Calculated properties

Task: estimate the PBEsol result for CaSeO4 (space group F-43m) (remark: doubtful).
Answer: hole effective mass m$_h$* harmonically averaged over directions 1.811 m₀

Q: What does PBE give for AgI (space group Fm-3m, no. 225) (remark: doubtful)?
A: The hole effective mass m$_h$* harmonically averaged over directions is 0.434 m₀.

Task: estimate the LDA result for Sc$_2$GaAl$_3$N$_6$ (space group Cm, no. 8) (+2% uniaxial strain along [001], other dimensions held).
Answer: electron band mass 0.29 m₀

Q: What does MACE-MPA-0 (machine-learned potential) give for Mg3SiTe (space group Pmmm)?
A: The lowest optical phonon frequency at Γ (imaginary shown as negative) is -149.2 cm-1.

Q: What does MACE-MPA-0 (machine-learned potential) give for Mg2Zn3O5 (space group R3m)?
A: The V/N is 12.3 Å³/atom.

Experiment gives HfGeO4 (I41/a) a volume of 10.34 Å³/atom (diffraction).
Q: What does PBEsol give for HfGeO4 (space group Pc)?
A: The V/N is 10.3 Å³/atom.

Task: estimate the PBEsol result for CaTiO$_3$ (space group Pm-3m, no. 221) (remark: without LO-TO splitting).
Answer: ω$_{max}$(Γ) 590 cm-1

Q: What does r2SCAN+D3(BJ) give for Bi3V3N8 (space group Pm) (remark: doubtful: it includes the strain energy of another functional's geometry)?
A: The formation energy from the elements is -0.10 eV per atom.

Q: What does HSE06@PBE give for Li$_2$SbOF$_5$ (space group P3$_1$, no. 144)?
A: The calculated smallest valence-to-conduction band gap at the same k-point is 4.425 eV.

Q: What does r2SCAN give for a 2D sheet of In$_3$GaSe$_3$S (-1.5% biaxial strain in its plane)?
A: The E(ε) − E(0) is 3.973 meV per atom and the mean in-plane stress (σ$_{xx}$ + σ$_{yy}$)/2 (negative in compression) is -1.314 N/m.

Experimentally, unstrained IrO2 (P42/mnm) has a volume of 10.68 Å³/atom (diffraction).
Task: estimate the MACE-MPA-0 (machine-learned potential) result for rutile IrO$_2$ (+0.75% biaxial strain in the (001) plane).
Answer: V/N 11.2 Å³/atom

Experimentally, GaP (P63mc) has a band gap of 2.19 eV (nanostructure, film, 10 K, photoluminescence excitation).
Q: What does LDA give for wurtzite GaP (space group P63mc)?
A: The calculated smallest valence-to-conduction band gap at the same k-point is 1.216 eV.